Calculated properties

Task: estimate the DFT-r2SCAN result for Hf3N2 [P-3m1].
Answer: mean atomic volume 13.8 Å³/atom

Q: What does DFT-r2SCAN give for BaNiAs2 [Cmcm]?
A: The ratio of absorption cross-section to particle volume for a small sphere suspended in water at wavelengths of 400 to 700 nm is 20 μm²/μm³ and the ratio of absorption cross-section to particle volume for a small sphere suspended in water at wavelengths of 700 to 1350 nm is 8.0 μm²/μm³.

Q: What does r2SCAN+rVV10 shifted to the HSE06 gap give for C9H12N2O3S [P-1]?
A: The refractive index n (λ → ∞) is 1.75, the electronic dielectric constant is 3.06, the index of refraction at 589 nm is 1.80, the birefringence Δn at long wavelengths is 0.402, the birefringence at a wavelength of 589 nm is 0.477 and the Abbe number is 18.

Q: What does DFT-r2SCAN give for Co1 Fe2 V2 [Cmcm]?
A: The average Bader charge of V is 0.86 e, the average Bader charge of Fe is -0.49 e and the average Bader charge of Co is -0.76 e.

Task: estimate the DFT-r2SCAN result for N1 O1 Zr3 [R-3].
Answer: imaginary part of the interband dielectric function at 3 eV 12 and imaginary part of the interband dielectric function at 5 eV 7.9

Q: What does r2SCAN+rVV10 give for bismuth selenide [P2_1/m]?
A: The E_hull is 13 meV/atom, the E_coh is 3.07 eV per atom, the ρ is 7.12 g/cm³ and the formation enthalpy with spin-orbit coupling is -0.319 eV per atom.
Experimentally, Bi2Se3 (R-3m) has a cohesive energy of 2.62 eV per atom (heats of formation), a density of 7.27 g/cm³ (solid at its melting point) and a formation enthalpy of -139.6 kJ/mol (powder, 298 K, EMF of concentration cells).

Task: estimate the DFT-r2SCAN result for Ba8SrMg4H [I4/m].
Answer: mean Ba Bader volume 42.3 Å³, mean Sr Bader volume 29.1 Å³, mean Mg Bader volume 62.2 Å³ and mean H Bader volume 17.1 Å³

Task: estimate the DFT-r2SCAN result for Co1 Pd1 Sc2 [P4/mmm].
Answer: 3d orbital population per Sc atom (occupied states) 1.9, mean energy of the filled scandium 3d states measured from the Fermi level -2.15 eV, 3d orbital population per Co atom (occupied states) 7.9, mean energy of the filled cobalt 3d states measured from the Fermi level -2.09 eV, 4d orbital population per Pd atom (occupied states) 9.3 and mean energy of the filled palladium 4d states measured from the Fermi level -3.70 eV

Q: What does r2SCAN+rVV10 give for Cs4InAsCl12 [P4/mmm]?
A: The average Bader charge of Cs is 0.87 e, the average Bader charge of In is 1.72 e, the average Bader charge of As is 1.83 e and the average Bader charge of Cl is -0.59 e.

Q: What does DFT-r2SCAN give for As2 O8 Rb1 Ta1 [C2/m]?
A: The 4p orbital population per Rb atom (occupied states) is 6.0, the occupied Rb 4p band center relative to the valence band maximum is -7.70 eV, the 5d orbital population per Ta atom (occupied states) is 2.3, the occupied Ta 5d band center relative to the valence band maximum is -4.22 eV, the 4s orbital population per As atom (occupied states) is 0.5 and the occupied As 4s band center relative to the valence band maximum is -8.49 eV.

Q: What does r2SCAN+rVV10 give for La1 Sb2 Y1 [R-3m]?
A: The 5p orbital population per Sb atom (occupied states) is 3.8 and the mean energy of the filled antimony 5p states measured from the Fermi level is -1.92 eV.

Q: What does DFT-r2SCAN give for Cu1 K3 O2 [P4_12_12]?
A: The bulk modulus K is 33 GPa.

Q: What does DFT-r2SCAN give for Hf1 Ru4 Zr3 [Pmmm]?
A: The imaginary part of the interband dielectric function at 3 eV is 19 and the imaginary part of the interband dielectric function at 5 eV is 14.

Q: What does r2SCAN+rVV10 give for RbLiNp2Te4 [Cmcm]?
A: The net magnetic moment μ is 0.00 μ_B/atom.

Q: What does DFT-r2SCAN give for Ga1 Mg14 Sb1 [P-6m2]?
A: The density of states at the Fermi level is 0.35 per eV per atom.

Q: What does r2SCAN+rVV10 give for KCuCl4 [P21/c]?
A: The E_hull is 28 meV/atom, the E_coh is 2.91 eV per atom and the ρ is 2.72 g/cm³.

Q: What does DFT-r2SCAN give for Ga7 Pd2 Y3 [Cmmm]?
A: The mean atomic volume is 19.4 Å³/atom.

Task: estimate the r2SCAN+rVV10 result for Ag3 Sb4 Te8 [C2/m].
Answer: density of states at the Fermi level 0.45 per eV per atom

Task: estimate the DFT-r2SCAN result for In1 Mg1 N1 Y2 [P4/mmm].
Answer: average Bader charge of Y 1.62 e, average Bader charge of Mg 1.56 e, average Bader charge of In -2.57 e and average Bader charge of N -2.23 e

Q: What does DFT-r2SCAN give for Hf2Ta2Pd [I4/mmm]?
A: The imaginary part of the interband dielectric function at 0.5 eV is 77, the imaginary part of the interband dielectric function at 0.75 eV is 60, the imaginary part of the interband dielectric function at 1 eV is 44, the imaginary part of the interband dielectric function at 1.25 eV is 29, the imaginary part of the interband dielectric function at 1.5 eV is 25 and the imaginary part of the interband dielectric function at 2 eV is 22.

Q: What does r2SCAN+U give for sodium hexafluorocobaltate(III) [P2_1/c]?
A: The density of states effective mass for electrons is 23 m_e, the NC (300 K) is 2.8e+21 cm^-3, the gap to the next-higher conduction band in the same spin channel is 0.00 eV, the valence-band hole effective mass is 34 m_e, the valence-band density-of-states effective mass is 16 m_e and the VB effective density of states at room temperature is 1.6e+21 cm^-3.

Q: What does DFT-r2SCAN give for Pd3 Rb2 S6 Zr1 [Fmmm]?
A: The 4p orbital population per Rb atom (occupied states) is 6.0, the occupied Rb 4p band center relative to the valence band maximum is -10.71 eV, the 4d orbital population per Pd atom (occupied states) is 8.9, the occupied Pd 4d band center relative to the valence band maximum is -2.56 eV, the 4d orbital population per Zr atom (occupied states) is 2.7 and the 3p orbital population per S atom (occupied states) is 4.7.

Task: estimate the DFT-r2SCAN result for SnNb3O6 [P63/mcm].
Answer: bulk modulus K 123 GPa

Task: estimate the DFT-r2SCAN result for Ag4 Al3 [P-1].
Answer: elastic stiffness C24 1.7 GPa, elastic stiffness C25 7.2 GPa, elastic stiffness C26 -2.8 GPa, elastic stiffness C34 7.3 GPa, elastic stiffness C35 -0.7 GPa and elastic stiffness C36 12.8 GPa